PBE+D3(BJ) run on ordered Zr0.5Ti0.5PCl (space group Pmm2) finished: volume = 21.4 Å^3/atom
PBE run on HfGeO4 (hafnium germanate) (space group Cmmm) finished: frequency of the lowest Γ-point optical mode (negative values denote imaginary frequencies) = 135.4 cm^-1
LDA run on HfTiNi2Sn2 (space group Pmn21), Bi substituting for Sn (next to 4 Hf, 4 Ni and 2 Ti), 1 in 8 (remark: doubtful: it includes the strain energy of another functional's geometry) finished: substitution energy = 1.04 eV
PBE run on SrCaCu2O4 (space group I4/mmm) finished: DOS within ~0.4 eV of EF = 0.206 states/eV per atom
PBE run on W3GeSi5 (space group Fmm2), O_i^{0}, 27-atom cell finished: DOS within ~0.4 eV of EF = 0.201 states/eV per atom
LDA run on Al4InGaTe3Se3, sheet finished: ionization potential = 5.74 eV
PBE run on corundum-type indium sesquioxide finished: elastic stiffness coefficient c44 = 55.49 GPa, Poisson's ratio (Voigt–Reuss–Hill average) = 0.326, longitudinal wave velocity of the polycrystalline aggregate = 5.738 km s⁻¹, isotropic aggregate VS = 2.918 km s⁻¹, θD^el = 411.5 K
HSE06+D3(BJ) run on AlSb (aluminium antimonide) (space group P3m1), Ge_Al, 1 in 18 (remark: doubtful) finished: total spin magnetic moment of the cell = 1 μB
PBE run on (100) α-plumbic oxide surface, 7.6 Å film finished: ionization potential = 7.55 eV
PBEsol run on PtCuAl4 (space group P4/mmm), neutral H interstitial, 24-atom cell finished: maximum change in position of a host atom = 0.062 Å
PBE run on (010) MnRuP2 surface (space group Pmc21), 12.2 Å film finished: net magnetic moment μ = 0.18 μB/atom
PBEsol run on scheelite-type barium tungsten oxide (space group I41/a) finished: heat of formation = -2.70 eV atom⁻¹ [expt.: formation enthalpy -407.7 kcal/mol (298 K)]
PBE0 run on sinoite (disilicon dinitride oxide), (110) surface, 18.8 Å film finished: electron affinity (EA) = 2.02 eV
PBE run on (110) TiTaNbC3 surface (space group I4mm), 8.9 Å film finished: avg. NN distance rNN = 2.120 Å, extent of the slab's atomic coordinates along the surface normal = 6.754 Å, smallest interatomic separation = 2.047 Å
AM05 run on (11-20) ordered Cd0.5Zn0.5S surface (space group P3m1), 6.0 Å film finished: theoretical smallest direct gap = 2.478 eV
PBE run on α-sodium iridate finished: DOS within ~0.4 eV of EF = 0.471 states/eV per atom, degree of spin polarisation around EF = -42.52 %, highest spin magnetic moment among all atomic sites = 0.608 μB [expt.: ordered moment 0.22 μB (single crystal, for Ir, single-crystal neutron diffraction)]